Simulation summary

compound  space group  case  theory  remark  result  experiment
Y4Al2O9  P21/c  -  DFT (r2SCAN)  -  calculated E_gap 5.0 eV  -
Cu1 S2 Sc1  P3m1  -  hybrid DFT (HSE06)  -  calculated Eg^dir 2.67 eV  smallest direct gap = 2.3 eV (optical absorption)
As2 Se2 Te1  P2₁/c  -  hybrid DFT (HSE06)  -  calculated Eg^dir 1.85 eV  -
Se3 Y2  Fddd  -  diffusion Monte Carlo on cohesion (with LDA's fixed nodes, against r²SCAN+rVV10)  -  diffusion Monte Carlo correction to the cohesive energy -0.02 eV per atom  -
In2 Pd1(331) slab  Fm3̄m  -  DFT (r2SCAN)  -  electron work function 4.3 eV  -
Ti3Be2Si3  Cmcm  -  DFT (r2SCAN)  -  shear modulus μ 111 GPa; tensile modulus 266 GPa  -
SrInF5  C2/c  -  hybrid DFT (HSE06)  -  calculated E_gap 6.8 eV  -
Be1 Ga1 Ta1  C2/m  -  DFT (r2SCAN)  -  calculated E_gap 0.0 eV  -
FeCo3  Fm-3m  -  DFT (r2SCAN)  -  shear modulus μ 104 GPa; tensile modulus 267 GPa  -
Be1 H4 K1 Li1  Pnma  -  DFT (r2SCAN)  -  atomic volume 13 A^3/atom  -
Na2 O1  Fm3̄m  -  DFT (r2SCAN)  -  density ρ 2.48 g/cm^3; ΔE vs. competing phases -383 meV per atom; cohesive energy 3.02 eV per atom  density = 2.395 g/cm³, cohesive energy = 210.8 kcal/mol, or 3.047 eV per atom (atomization energy per formula unit)
Nb2CoB2  P4/mbm  j: 0.0, double counting: fixed, bands: pbesol, kelvin: 600  PBEsol+DMFT at 600 K with J = 0 eV and a fixed double counting, paramagnetic  -  gap in the paramagnetic DMFT spectral function 0.0 eV; DFT+DMFT mass enhancement factor 1.46; Sommerfeld parameter γ per f.u. in dynamical mean-field theory (DMFT) 27.7 mJ/(mol K²); maximum persistent local magnetic moment along one axis in the paramagnetic state (DMFT) 0.38 μB; max. local √⟨m_z²⟩ (DMFT) 1.60 μB  -
Ir1 O4 Pt1  Cmmm  -  DFT (r2SCAN)  the magnetic order is undecided  largest local moment 0.38 μB; μ_0M_s 0.00 T; unsigned degree of spin polarisation at EF 0.00 %; energy advantage of parallel spin alignment over the best alternative arrangement -3 meV per magnetic atom  -
La3 Pd1 Rh1  R3  -  DFT (r2SCAN)  -  shear modulus μ 7 GPa; tensile modulus 21 GPa  -
arsenopyrite (FeAsS)  -  (001) face, NSP calculation  DFT (r2SCAN)  -  surface energy σ 1.2 J m⁻²  -
Zr2CN  R-3m  -  DFT (r2SCAN)  -  magnetic moment per atom 0.0 Bohr magnetons per atom  -
In1 O4 Pd2  I4₁/a  -  r²SCAN+rVV10  -  magnetic moment per atom 0.0 Bohr magnetons per atom  -
Tl3S2  P21/m  -  r²SCAN+rVV10  -  magnetic moment per atom 0.0 Bohr magnetons per atom  -
defect chalcopyrite MnGa₂Se₄  -  -  r²SCAN+rVV10  -  shear modulus μ 22 GPa; tensile modulus 56 GPa  -
Ba3SnRuO7  Cmcm  -  DFT (r2SCAN)  -  largest local moment 1.07 μB; μ_0M_s 0.00 T; energy advantage of parallel spin alignment over the best alternative arrangement -11 meV per magnetic atom  -
C1 Sb1 Ti3  Cmcm  -  r²SCAN+DMFT at 600 K with a fixed double counting, paramagnetic  -  gap in the paramagnetic DMFT spectral function 0.0 eV; DFT+DMFT mass enhancement factor 1.17; Sommerfeld parameter γ per f.u. in dynamical mean-field theory (DMFT) 7.1 mJ/(mol K²); max. local √⟨m_z²⟩ (DMFT) 1.60 μB; maximum persistent local magnetic moment along one axis in the paramagnetic state (DMFT) 0.09 μB  -
monoclinic wolframite ScNbO₄  -  -  DFT (r2SCAN)  -  density ρ 4.80 g/cm^3; ΔE vs. competing phases -54 meV per atom; cohesive energy 7.00 eV per atom  -
Ca2 O7 Ta2  P2₁  -  DFT (r2SCAN)  -  atomic volume 13 A^3/atom  Ca2 O7 Ta2 (Fd-3m): volume = 12.67 Å³/atom (diffraction)
Mn2Co3Si  P-3m1  -  DFT (r2SCAN)  -  largest local moment 3.05 μB; μ_0M_s 1.58 T; unsigned degree of spin polarisation at EF 100 %; energy advantage of parallel spin alignment over the best alternative arrangement 75 meV per magnetic atom  -
F4 In1 V1  C2/c  -  r²SCAN+U  -  density ρ 4.53 g/cm^3; ΔE vs. competing phases -3 meV per atom  -
H6 K2 O6 Ti1  R3̄  -  DFT (r2SCAN)  -  atomic volume 10 A^3/atom  -
CuBSeS  Cc  (221) surface  DFT (r2SCAN)  -  surface energy σ 0.4 J m⁻²  -
beta-Si3N4  P63/m  -  hybrid DFT (HSE06)  -  magnetic moment per atom 0.0 Bohr magnetons per atom  -
La1 P1 S3  Pna2₁  -  hybrid DFT (HSE06)  relaxed again to a b axis 11% longer than its try's  bulk modulus calculated with the HSE06 hybrid functional 49.8 GPa; elastic shear modulus μ at the HSE06 level 24 GPa; Young's modulus E from the HSE06 hybrid functional 62 GPa  -
K2CaBr4  Pbam  element: Br, temperature: 600, vacancies: 2  PET-MAD, by classical dynamics  -  log₁₀ of the bromine self-diffusion coefficient (or its upper limit) from molecular dynamics with a universal machine-learning potential at 600 K with 2% of Br sites vacant -7.57 cm²/s; log₁₀ of the MD-simulated 600 K Br ionic conductivity σ (Br vacancy fraction 2%, universal MLIP, may be an upper limit) -2.91 S/cm; Br diffusion activation energy Ea (2% of Br sites vacant, MD with a universal MLIP) 0.43 eV  -
rhombohedral LaFeO3  R-3c  -  hybrid DFT (HSE06)  -  calculated E_gap 3.7 eV  -
Sb4Se3S3  Pmc21  -  hybrid DFT (HSE06)  -  calculated E_gap 1.7 eV  Sb4Se3S3 (alloy, Pnma): band gap = 1.33 eV (nanostructure, optical absorption)